Simulation summary

## rutile-type MnF2, +3.6% biaxial strain in the (001) plane, other dimensions held
PW91 results
remark: not the ground state; without LO-TO splitting
maximum zone-center phonon frequency (no LO-TO splitting): 417 1/cm
measured: unstrained MnF2 (rutile, antiferromagnetic, P42/mnm): highest zone-centre phonon = 480.5 cm⁻¹ (5 K, Raman scattering)

## AuInTe2, sheet
PBE results
remark: doubtful; without LO-TO splitting
maximum zone-center phonon frequency (no LO-TO splitting): 163 1/cm

## Hf2TiGeO8 (space group P2/m)
PBEsol results
remark: without LO-TO splitting
maximum zone-center phonon frequency (no LO-TO splitting): 799 1/cm

## Br1 Rb1 (space group No. 221), +1% biaxial strain in the (001) plane
LDA results
remark: without LO-TO splitting
maximum zone-center phonon frequency (no LO-TO splitting): 85 1/cm
measured: Br1 Rb1 (Fm-3m): highest zone-centre phonon = 88 cm⁻¹ (film, far-infrared transmission)

## EuAlGe (space group P-6m2)
MACE-MPA-0 (machine-learned potential) results
remark: without LO-TO splitting
maximum zone-center phonon frequency (no LO-TO splitting): 330 1/cm

## Hf2CSn MAX phase (space group No. 194)
PET-MAD-S 1.6 (machine-learned potential) results
remark: without LO-TO splitting
maximum zone-center phonon frequency (no LO-TO splitting): 570 1/cm

## ordered Sc0.75Al0.25N (space group No. 123)
PBE results
remark: without LO-TO splitting
maximum zone-center phonon frequency (no LO-TO splitting): 733 1/cm

## Bi1 Ge1 In1 Te4, nanosheet
LDA results
remark: without LO-TO splitting
maximum zone-center phonon frequency (no LO-TO splitting): 166 1/cm

## α-CsCl (space group Pm-3m), +0.5% biaxial strain in the (001) plane
revPBE results
remark: without LO-TO splitting
maximum zone-center phonon frequency (no LO-TO splitting): 66 1/cm
measured: CsCl (Pm-3m): highest zone-centre phonon = 101 cm⁻¹ (film, far-infrared transmission)

## Al1 O6 Ti1 Y2 (space group No. 123)
PBE results
remark: without LO-TO splitting
maximum zone-center phonon frequency (no LO-TO splitting): 728 1/cm

## InBNSb (space group P3m1), +2.4% biaxial strain in the (0001) plane, other dimensions held
PBEsol results
remark: without LO-TO splitting
maximum zone-center phonon frequency (no LO-TO splitting): 837 1/cm

## Ge1 Ni2 Pd2 Si3 (space group No. 6)
MACE-MPA-0 (machine-learned potential) results
remark: without LO-TO splitting
maximum zone-center phonon frequency (no LO-TO splitting): 361 1/cm

## ordered MnSe0.5Te0.5 (space group No. 187)
PET-OMat-S (machine-learned potential) results
remark: without LO-TO splitting
maximum zone-center phonon frequency (no LO-TO splitting): 162 1/cm

## Au1 Si3 Sr1 (space group No. 107)
PBE+D3 results
remark: without LO-TO splitting
maximum zone-center phonon frequency (no LO-TO splitting): 362 1/cm

## As1 Na1 (space group No. 123)
PBE results
remark: without LO-TO splitting
maximum zone-center phonon frequency (no LO-TO splitting): 209 1/cm

## Al2 Ni1 (space group No. 225), on the lattice of RhAl2
PBEsol results
remark: without LO-TO splitting
maximum zone-center phonon frequency (no LO-TO splitting): 264 1/cm